We ran r²SCAN, of the electrons alone, at long wavelengths on Mg2Os(CN)6 (space group Immm) and found that its birefringence δ is 0.076 and its refractive index n is 1.518.

When CrB-type strontium monosilicide (space group Cmcm) is calculated with r²SCAN+rVV10, the density ρ is 3.51 g/cm^3, the atomisation energy per atom is 3.95 eV/atom and the density of states at the Fermi level is 0.285 per eV per atom. As measured, it has a density of 3.47 g/cm³ (CrB type (CaSi isotype), single crystal, X-ray density).

We ran rev-vdW-DF2 on 4H-PbI2 (space group P63mc) and found that its average volume per atom is 42.5 Å3/atom. As measured, PbI2 (P63mc) has a volume of 41.84 Å³/atom (diffraction).

We ran r2SCAN meta-GGA on TiMoH4 (space group P4/mmm) and found that its average volume per atom is 7.1 Å3/atom.

When LiIr2Al (space group Fm-3m) is calculated with r2SCAN meta-GGA, the density ρ is 13.68 g/cm^3, the atomisation energy per atom is 5.44 eV/atom and the density of states at the Fermi level is 0.675 per eV per atom.

We ran r²SCAN, of the electrons alone on Ba2NCl (space group R-3m) and found that its birefringence δ is 0.160 and its refractive index n is 2.175.

We ran r2SCAN meta-GGA on Li2PtH2 (space group Immm) and found that its density ρ is 7.10 g/cm^3, its energy relative to competing phases is -28 meV atom⁻¹, its atomisation energy per atom is 3.25 eV/atom and its density of states at the Fermi level is 0.07 per eV per atom.

When Cs2PdC2 (space group P-3m1) is calculated with r2SCAN meta-GGA, the formation energy per atom is -0.05 eV/atom.